{"compound": "TaCuO3", "space_group": "Cmcm", "method": "PBE", "incompressibility [GPa]": 50}
{"compound": "InTe", "space_group": "Pm-3m", "measured": "bulk modulus = 90.2 GPa (8-coordinate, high-pressure phase)", "method": "r2SCAN", "incompressibility [GPa]": 42}
{"compound": "delta-WN", "space_group": "P-6m2", "measured": "bulk modulus = 342 GPa (powder, hydrostatic volume compression)", "method": "PBEsol", "incompressibility [GPa]": 407}
{"compound": "Al2In4N3As3", "space_group": "Cm", "method": "SevenNet-l3i5 (machine-learned potential)", "incompressibility [GPa]": 65}
{"compound": "ZrVCSi", "space_group": "R3m", "method": "PET-OMat-S (machine-learned potential)", "incompressibility [GPa]": 152}
{"compound": "NiAg", "space_group": "R-3m", "method": "SevenNet-0 (machine-learned potential)", "incompressibility [GPa]": 135}
{"compound": "ZnTiNiO4", "space_group": "Imma", "method": "PET-OMat-S (machine-learned potential)", "incompressibility [GPa]": 161}
{"compound": "manganese monotelluride", "space_group": "I-4m2", "measured": "MnTe (P63/mmc): bulk modulus = 54 GPa", "method": "PBEsol", "incompressibility [GPa]": 41}
{"compound": "ZnCu7", "space_group": "P2/m", "method": "GFN1-xTB (tight binding)", "incompressibility [GPa]": 52}
{"compound": "elemental selenium", "space_group": "P3121", "measured": "bulk modulus = 9.1 GPa (hexagonal, 298 K)", "method": "PBE", "remark": "doubtful: it relaxed to a cell whose proportions differ from the given one's by over 8%", "incompressibility [GPa]": 10}
{"compound": "Cu9RhPt2", "space_group": "P4/mmm", "method": "MACE-MPA-0 (machine-learned potential)", "incompressibility [GPa]": 149}
{"compound": "Cd4N", "space_group": "Pm-3m", "method": "PBEsol", "incompressibility [GPa]": 74}
{"compound": "ScYN2", "space_group": "P3m1", "method": "MACE-MPA-0 (machine-learned potential)", "incompressibility [GPa]": 185}
{"compound": "ZnCuNaTe2", "space_group": "P-4m2", "method": "PBEsol", "incompressibility [GPa]": 46}
{"compound": "ordered W0.5Mo0.5Te2", "space_group": "P-6m2", "method": "r²SCAN+rVV10", "incompressibility [GPa]": 40}
{"compound": "SrCaO2", "space_group": "R-3m", "system": "at 4 GPa", "method": "rigid-ion Morse (force field)", "incompressibility [GPa]": 116}
{"compound": "ZrSF2", "space_group": "P4/mmm", "method": "PBEsol", "incompressibility [GPa]": 95}
{"compound": "PtSeTe", "space_group": "P3m1", "method": "r²SCAN+rVV10", "incompressibility [GPa]": 58}
{"compound": "AgGeF6", "space_group": "P-1", "method": "SevenNet-l3i5 (machine-learned potential)", "incompressibility [GPa]": 22}
{"compound": "Ga2In2S2TeSe", "space_group": "P3", "method": "PET-MAD-S 1.6+D3(BJ) (machine-learned potential)", "incompressibility [GPa]": 24}
{"compound": "SnGe2SiO8", "space_group": "Pmmm", "method": "PBE", "incompressibility [GPa]": 209}
{"compound": "PdPtSbBi", "space_group": "P3m1", "method": "PBE", "incompressibility [GPa]": 104}
{"compound": "Pt", "space_group": "Fm-3m", "measured": "bulk modulus = 273 GPa (300 K, Vinet fit, IXS)", "method": "r2SCAN", "incompressibility [GPa]": 275}
{"compound": "ordered Cd0.2Zn0.8S", "space_group": "I-4m2", "method": "PBE", "incompressibility [GPa]": 63}
{"compound": "Mn6Co2CN", "space_group": "P4/mmm", "method": "PET-OMat-S (machine-learned potential)", "incompressibility [GPa]": 111}
{"compound": "W2Al", "space_group": "Fmmm", "method": "EAM (force field)", "remark": "doubtful: it relaxed to a cell whose proportions differ from the given one's by over 8%", "incompressibility [GPa]": 149}
{"compound": "GeSn2N4", "space_group": "P21/m", "method": "MACE-MPA-0 (machine-learned potential)", "incompressibility [GPa]": 139}
{"compound": "NbTaSrLi2O7", "space_group": "P4/nmm", "method": "MACE-MPA-0 (machine-learned potential)", "incompressibility [GPa]": 120}
{"compound": "anatase-type zirconium(IV) oxide", "measured": "ZrO2 (ZrO2 type, 7-coordinated, P21/c): bulk modulus = 210 GPa", "method": "RPBE", "incompressibility [GPa]": 164}
{"compound": "Ti3Zr4HfSi8", "space_group": "Pm", "method": "PET-MAD-S 1.6 (machine-learned potential)", "incompressibility [GPa]": 133}
{"compound": "Ge3As4", "space_group": "P-43m", "method": "PBEsol+D3(BJ)", "incompressibility [GPa]": 62}
{"compound": "InGa2As3", "space_group": "Imm2", "system": "at 1 GPa", "method": "GFN1-xTB (tight binding)", "incompressibility [GPa]": 65}